Computed values

We ran LDA on BiO2 (space group P4_2/mnm) and found that its volume is 15.1 Å³ per atom. When BiO2 (P21/m) is measured, the volume is 23.80 Å³/atom (298 K, diffraction).

When HfZrWMo3 (space group R3m) is calculated with GGA-PBEsol, the volume is 17.8 Å³ per atom.